Simulation summary

* Sc4RhPdGa2 (R-3m): r²SCAN modulus of elasticity in shear 39.5 GPa, Young's modulus E 106 GPa, Poisson's ratio 0.34, ρ_calc 6.08 g/cm3, bulk modulus of elasticity 109 GPa, A^U 0.75
* Rh4Pt5 (I4/mmm): r²SCAN modulus of elasticity in shear 102 GPa, Young's modulus E 268 GPa, Poisson's ratio 0.32, ρ_calc 17.4 g/cm3, bulk modulus of elasticity 244 GPa, A^U 0.37
* CuCo2Ti3 (P4/mmm, No. 123): r²SCAN modulus of elasticity in shear 73.9 GPa, Young's modulus E 191 GPa, Poisson's ratio 0.29, ρ_calc 6.56 g/cm3, bulk modulus of elasticity 150 GPa, A^U 0.24
* PtSr2Ba3 (Immm, No. 71): r²SCAN modulus of elasticity in shear 7.7 GPa, Young's modulus E 19.4 GPa, Poisson's ratio 0.26, ρ_calc 4.07 g/cm3, bulk modulus of elasticity 13.2 GPa, A^U 1.1
* ScYAsTe (R3m, No. 160): r2SCAN+rVV10 modulus of elasticity in shear 50.6 GPa, Young's modulus E 125 GPa, Poisson's ratio 0.23, ρ_calc 5.66 g/cm3, bulk modulus of elasticity 77.4 GPa, A^U 0.17
* Ir3Co3Cr2 (Pm, No. 6): r²SCAN modulus of elasticity in shear 122 GPa, Young's modulus E 307 GPa, Poisson's ratio 0.26, ρ_calc 14 g/cm3, bulk modulus of elasticity 213 GPa, A^U 0.17
* MnBa2S3 (Pnma, No. 62): r2SCAN+rVV10 modulus of elasticity in shear 27.6 GPa, Young's modulus E 69.6 GPa, Poisson's ratio 0.26, ρ_calc 4.39 g/cm3, bulk modulus of elasticity 48.1 GPa, A^U 0.16
* Y8C3NSe4 (R-3m): r²SCAN modulus of elasticity in shear 74.2 GPa, Young's modulus E 181 GPa, Poisson's ratio 0.22, ρ_calc 5.64 g/cm3, bulk modulus of elasticity 107 GPa, A^U 0.13
* CsCl-type BeRh: r²SCAN modulus of elasticity in shear 113 GPa, Young's modulus E 290 GPa, Poisson's ratio 0.29, ρ_calc 8.80 g/cm3, bulk modulus of elasticity 226 GPa, A^U 0.11; vs expt.: density = 9.036 g/cm³ (X-ray density)
* Sn3Pd4ScSr2 (P-4m2, No. 115): r²SCAN modulus of elasticity in shear 22.1 GPa, Young's modulus E 60.8 GPa, Poisson's ratio 0.37, ρ_calc 7.18 g/cm3, bulk modulus of elasticity 80.1 GPa, A^U 0.28
* Bi2Te2Se (P21/m, No. 11): r2SCAN+rVV10 modulus of elasticity in shear 10.7 GPa, Young's modulus E 29.1 GPa, Poisson's ratio 0.36, ρ_calc 7.56 g/cm3, bulk modulus of elasticity 34.8 GPa, A^U 4.0; vs expt.: Bi2Te2Se (alloy, R-3m): bulk modulus = 38.3 GPa (synchrotron powder diffraction); Bi2Te2Se (kawazulite, R-3m): density = 8.08 g/cm³ (calculated from X-ray cell)
* Pt2La2SbP (P3m1, No. 156): r²SCAN modulus of elasticity in shear 38.0 GPa, Young's modulus E 102 GPa, Poisson's ratio 0.34, ρ_calc 9.65 g/cm3, bulk modulus of elasticity 99.8 GPa, A^U 0.20
* Pd2IrSc5 (I4/mcm, No. 140): r²SCAN modulus of elasticity in shear 21.4 GPa, Young's modulus E 60.0 GPa, Poisson's ratio 0.40, ρ_calc 6.60 g/cm3, bulk modulus of elasticity 99.0 GPa, A^U 0.22
* Cu2Ni5Nb (I4/mmm, No. 139): r²SCAN modulus of elasticity in shear 85.2 GPa, Young's modulus E 225 GPa, Poisson's ratio 0.32, ρ_calc 9.28 g/cm3, bulk modulus of elasticity 208 GPa, A^U 0.83
* Ca4Sb2S (I-42d, No. 122): r2SCAN+rVV10 modulus of elasticity in shear 20.5 GPa, Young's modulus E 52.8 GPa, Poisson's ratio 0.29, ρ_calc 3.71 g/cm3, bulk modulus of elasticity 40.8 GPa, A^U 0.65
* PtRuNb14 (Cmmm, No. 65): r²SCAN modulus of elasticity in shear 50.7 GPa, Young's modulus E 140 GPa, Poisson's ratio 0.38, ρ_calc 9.49 g/cm3, bulk modulus of elasticity 193 GPa, A^U 0.65
* CoCeSb2 (P4/nmm, No. 129): r²SCAN modulus of elasticity in shear 44.2 GPa, Young's modulus E 102 GPa, Poisson's ratio 0.16, ρ_calc 7.85 g/cm3, bulk modulus of elasticity 48.1 GPa, A^U 0.20
* AlZnNiLa (R3m, No. 160): r²SCAN modulus of elasticity in shear 27.3 GPa, Young's modulus E 73.3 GPa, Poisson's ratio 0.34, ρ_calc 6.00 g/cm3, bulk modulus of elasticity 74.9 GPa, A^U 1.1
* La3SnO3 (C2/m): r²SCAN modulus of elasticity in shear 34.2 GPa, Young's modulus E 90.1 GPa, Poisson's ratio 0.32, ρ_calc 6.13 g/cm3, bulk modulus of elasticity 80.4 GPa, A^U 0.37
* Ti3TeS5 (P3m1, No. 156): r2SCAN+rVV10 modulus of elasticity in shear 26.4 GPa, Young's modulus E 64.9 GPa, Poisson's ratio 0.23, ρ_calc 3.87 g/cm3, bulk modulus of elasticity 33.0 GPa, A^U 3.2
* inverse Heusler AlCoFe2: r²SCAN modulus of elasticity in shear 63.0 GPa, Young's modulus E 168 GPa, Poisson's ratio 0.33, ρ_calc 7.04 g/cm3, bulk modulus of elasticity 167 GPa, A^U 5.4
* Pt3RhY2Si4 (P-4m2, No. 115): r²SCAN modulus of elasticity in shear 64.6 GPa, Young's modulus E 172 GPa, Poisson's ratio 0.33, ρ_calc 9.64 g/cm3, bulk modulus of elasticity 172 GPa, A^U 0.28
* TiAgS2 (P63/mmc, No. 194): r²SCAN modulus of elasticity in shear 25.4 GPa, Young's modulus E 68.8 GPa, Poisson's ratio 0.35, ρ_calc 4.74 g/cm3, bulk modulus of elasticity 72.1 GPa, A^U 7.1
* C8H8Br2F2 (P21/c, No. 14): r2SCAN+rVV10 modulus of elasticity in shear 4.9 GPa, Young's modulus E 12.8 GPa, Poisson's ratio 0.31, ρ_calc 2.33 g/cm3, bulk modulus of elasticity 10.6 GPa, A^U 5.8
* Sc3N2 (R-3m, No. 166): r²SCAN modulus of elasticity in shear 58.8 GPa, Young's modulus E 152 GPa, Poisson's ratio 0.29, ρ_calc 3.80 g/cm3, bulk modulus of elasticity 122 GPa, A^U 5.1
* Nb2CTeS (P3m1, No. 156): r2SCAN+rVV10 modulus of elasticity in shear 50.0 GPa, Young's modulus E 122 GPa, Poisson's ratio 0.22, ρ_calc 6.70 g/cm3, bulk modulus of elasticity 61.9 GPa, A^U 3.2
* Mo2TaSe4S2 (R3m, No. 160): r2SCAN+rVV10 modulus of elasticity in shear 33.7 GPa, Young's modulus E 83.3 GPa, Poisson's ratio 0.24, ρ_calc 6.87 g/cm3, bulk modulus of elasticity 40.2 GPa, A^U 4.6
* GaCdIO6 (P-31c, No. 163): r²SCAN modulus of elasticity in shear 54.3 GPa, Young's modulus E 143 GPa, Poisson's ratio 0.32, ρ_calc 6.17 g/cm3, bulk modulus of elasticity 120 GPa, A^U 0.72
* TiTa2Ru5B2 (P4/mbm): r²SCAN modulus of elasticity in shear 166 GPa, Young's modulus E 419 GPa, Poisson's ratio 0.26, ρ_calc 12 g/cm3, bulk modulus of elasticity 291 GPa, A^U 0.05
* Al2FeF9 (P-3m1, No. 164): r2SCAN+U modulus of elasticity in shear 69.5 GPa, Young's modulus E 177 GPa, Poisson's ratio 0.27, ρ_calc 3.10 g/cm3, bulk modulus of elasticity 128 GPa, A^U 1.7
* LaZn2Ge2 (P4/nmm): r²SCAN modulus of elasticity in shear 35.3 GPa, Young's modulus E 92.1 GPa, Poisson's ratio 0.30, ρ_calc 6.93 g/cm3, bulk modulus of elasticity 78.5 GPa, A^U 0.63
* PtRb2Te2 (Immm, No. 71): r2SCAN+rVV10 modulus of elasticity in shear 10.3 GPa, Young's modulus E 27.5 GPa, Poisson's ratio 0.33, ρ_calc 6.01 g/cm3, bulk modulus of elasticity 25.9 GPa, A^U 9.2